Relaxed structures from a DFT study of Y on Al's site in MgAl2O4 (Fd-3m)

They can include metastable forms and reference structures, such as a clean host or a free molecule. Learned potentials proposed many of the starting structures, and made any amorphous part.

A periodic cell (Al23Mg12O48Y, charge -2), relaxed in DD-RSH-CAM with forces of up to 0.12 eV/Å left:
84
Lattice="-8.0847 -4.0424 4.0424 -4.0424 4.0424 8.0847 -4.0424 8.0847 -4.0424" pbc="T T T"
Al -6.071 8.08 -1.994
O -5.931 6.201 -1.896
Al -3.938 6.176 -1.914
O -3.752 4.352 -1.823
O -9.883 3.99 -0.16
Al -7.993 4.04 -0.085
O -6.006 7.969 -0.086
Al -1.995 2.013 0.004
O -7.934 5.889 0.023
Al -6.053 6.059 -0.006
O -4.177 6.237 -0.031
O -3.909 1.907 0.118
O -6.102 4.151 0.072
Mg -11.179 4.905 0.938
Mg -7.083 1.022 1.008
Mg -7.111 9.08 1.06
O -7.915 4.091 1.796
O -8.346 7.789 1.837
O -3.933 0.116 1.91
O -2.134 1.905 1.916
Al -8.168 5.949 1.904
O -6.175 5.919 1.877
O -10.084 2.049 2.037
Al -4.031 2.022 2.021
Al -6.038 4.046 1.989
O -10.114 6.054 2.002
Al -10.002 0.107 2.115
O -5.927 2.139 2.129
O -4.131 3.927 2.135
O -8.127 -0.116 2.195
O -12.278 3.989 2.234
Mg -5.045 -1.016 3.049
Mg -9.008 3.189 3.11
Mg -5.112 7.081 3.092
O -8.399 5.795 3.723
O -10.279 7.786 3.772
O -8.182 -1.941 3.936
O -4.151 2.14 3.928
O -5.94 3.938 3.919
Al -10.215 5.949 3.948
O -9.923 -0.115 3.99
Al -8.071 0.003 4.046
Al -6.063 2.036 4.045
Al -4.037 4.047 4.047
O -6.218 0.126 4.105
Al -12.202 4.039 4.124
Y -8.054 8.048 4.058
O -7.957 1.949 4.161
O -10.321 4.09 4.202
O -12.096 5.889 4.183
O -7.781 10.333 4.334
Mg -11.108 1.023 5.036
Mg -7.092 5.131 5.021
Mg -11.055 9.08 5.003
O -8.012 0.126 5.899
O -6.186 1.904 5.931
O -10.237 5.922 5.941
Al -6.139 -0.102 5.979
O -3.905 4.149 5.952
O -12.045 4.152 6.016
Al -14.111 8.08 6.046
Al -8.072 2.037 6.054
Al -10.128 4.047 6.079
Al -12.122 6.06 6.064
O -12.202 7.97 6.11
O -9.987 2.14 6.19
O -8.198 3.94 6.177
O -14.012 6.202 6.186
O -5.899 6.179 6.219
Mg -9.028 7.081 7.01
Mg -9.068 -1.015 7.073
Mg -5.017 2.988 7.101
O -12.147 6.239 7.94
O -8.188 2.141 7.966
O -9.982 3.928 7.986
Al -10.096 2.023 8.085
Al -8.07 4.047 8.08
O -10.208 0.116 8.184
O -11.998 1.907 8.208
O -6.165 4.148 8.211
Al -14.03 6.178 8.18
O -13.934 4.358 8.368
O -10.202 1.905 9.982
Al -12.114 2.013 10.122

A periodic cell (Al23Mg12O48Y, charge -2), relaxed in DD-RSH-CAM with forces of up to 0.25 eV/Å left:
84
Lattice="-8.0847 -4.0424 4.0424 -4.0424 4.0424 8.0847 -4.0424 8.0847 -4.0424" pbc="T T T"
Al -6.071 8.076 -2.019
O -5.929 6.178 -1.94
Al -3.939 6.173 -1.945
O -3.726 4.385 -1.788
O -9.924 3.976 -0.159
Al -8.002 4.026 -0.101
O -4.192 6.237 -0.059
O -6.014 7.955 -0.127
Al -1.986 2.033 0.011
O -6.104 4.125 0.013
O -7.95 5.892 0.007
Al -6.051 6.029 -0.045
O -3.9 1.908 0.133
Mg -7.095 1.04 0.994
Mg -11.16 4.954 0.958
Mg -7.095 9.078 1.013
O -7.907 4.076 1.753
O -6.171 5.894 1.812
O -3.929 0.115 1.903
O -2.132 1.909 1.915
Al -8.142 5.949 1.892
O -8.275 7.829 1.914
Al -4.031 2.027 2.017
O -10.095 2.108 2.022
Al -6.035 4.033 1.961
O -10.114 6.127 2.005
Al -9.971 0.151 2.146
O -5.922 2.134 2.123
O -4.132 3.933 2.125
O -8.103 -0.083 2.221
O -12.277 3.977 2.193
Mg -5.054 -1.003 3.036
Mg -8.985 3.25 3.132
Mg -5.164 7.023 3.129
O -8.455 5.657 3.663
O -10.201 7.831 3.842
O -4.144 2.146 3.928
O -5.937 3.928 3.921
O -8.162 -1.915 3.955
O -9.896 -0.083 4.013
Al -4.046 4.059 4.039
Al -10.225 5.949 3.974
Al -8.041 0.016 4.077
O -6.181 0.143 4.136
Al -6.048 2.047 4.053
Al -12.218 4.026 4.115
O -7.933 1.964 4.183
O -10.364 4.075 4.211
O -12.11 5.893 4.167
Y -7.96 7.876 4.151
O -7.85 10.22 4.269
Mg -11.123 1.04 5.023
Mg -7.09 5.182 5.026
Mg -11.105 9.078 5.023
O -7.98 0.143 5.937
O -10.304 5.895 5.945
Al -6.095 -0.072 6.021
O -6.139 1.894 5.979
O -12.103 4.126 6.012
O -3.908 4.157 5.951
Al -14.136 8.077 6.046
Al -8.065 2.047 6.068
Al -10.155 4.034 6.081
Al -12.162 6.028 6.067
O -12.244 7.954 6.103
O -9.994 2.135 6.196
O -8.195 3.928 6.18
O -14.057 6.178 6.188
O -5.861 6.2 6.257
Mg -8.988 7.023 6.953
Mg -9.081 -1.004 7.062
Mg -5.021 3.043 7.095
O -12.176 6.238 7.925
O -8.189 2.146 7.973
O -9.992 3.933 7.984
Al -10.101 2.027 8.087
Al -8.078 4.059 8.071
O -10.214 0.115 8.188
O -11.984 1.908 8.217
O -6.166 4.157 8.209
Al -14.063 6.172 8.177
O -13.905 4.386 8.392
O -10.202 1.909 9.986
Al -12.107 2.034 10.131

A periodic cell (Al23Mg12O48Y, charge +1, net moment 1 μB), relaxed in HSE06 with forces of up to 0.14 eV/Å left:
84
Lattice="-8.0847 -4.0424 4.0424 -4.0424 4.0424 8.0847 -4.0424 8.0847 -4.0424" pbc="T T T"
Al -3.985 6.221 -1.969
O -5.91 6.163 -1.939
O -9.947 3.962 -0.119
O -4.16 6.177 -0.091
O -5.969 7.947 -0.113
Al -2.028 2.016 -0.007
Al -8.053 4.041 -0.036
Al -6.067 6.059 -0.005
O -3.924 1.899 0.113
O -6.153 4.173 0.108
O -7.961 5.929 0.064
Mg -7.06 1.013 1.009
Mg -11.15 5.019 0.958
Mg -7.049 9.118 0.968
O -3.928 0.101 1.909
O -2.139 1.913 1.908
O -7.957 4.11 1.861
Al -8.13 5.964 1.95
O -6.198 5.959 1.925
O -8.258 7.9 1.931
Al -2.033 0.008 2.015
O -10.168 1.957 1.962
Al -4.038 2.02 2.024
Al -6.053 4.04 2.025
Al -9.949 0.057 2.06
O -5.938 2.131 2.124
O -4.148 3.936 2.129
O -10.038 6.127 2.078
O -8.125 -0.107 2.169
O -12.25 4 2.179
Mg -5.054 -1.012 3.024
Mg -5.012 7.053 3.03
Mg -9.05 3.084 3.074
O -8.218 -1.916 3.916
O -9.998 -0.102 3.931
O -4.149 2.132 3.928
O -5.939 3.92 3.933
O -8.278 5.931 3.857
O -10.232 7.889 3.855
Al -8.064 0.001 4.04
Al -6.051 2.018 4.041
Al -4.031 4.039 4.037
Al -10.194 5.98 3.986
Y -8.091 8.076 4.035
O -6.186 0.102 4.132
Al -12.165 4.056 4.08
O -7.955 1.92 4.159
O -10.274 4.111 4.158
O -12.078 5.921 4.167
O -5.946 8.271 4.241
O -7.896 10.223 4.246
Mg -11.112 1.013 5.067
Mg -7.056 5.004 5.061
Mg -11.165 9.113 5.055
O -8.024 0.105 5.908
O -10.205 5.957 5.916
Al -6.154 -0.054 6.003
O -6.163 1.875 5.97
O -12.019 4.156 5.97
O -3.929 4.155 5.951
Al -8.089 2.021 6.062
Al -10.108 4.033 6.063
Al -12.13 6.063 6.062
O -5.961 6.214 6.146
O -9.998 2.133 6.176
O -8.194 3.924 6.174
O -14.049 6.16 6.208
O -12.236 7.961 6.154
O -7.887 8.272 6.244
Mg -9.098 -1.012 7.071
Mg -5.063 3.064 7.062
Mg -9.161 6.997 7.16
O -8.204 2.135 7.966
O -9.994 3.941 7.969
O -12.178 6.203 7.961
Al -10.104 2.019 8.083
Al -8.09 4.033 8.085
Al -14.063 6.139 8.128
O -10.213 0.101 8.197
O -12.005 1.903 8.2
O -6.179 4.159 8.188
O -10.209 1.906 9.991
Al -10.1 -0.001 10.1
Al -12.112 2.011 10.1
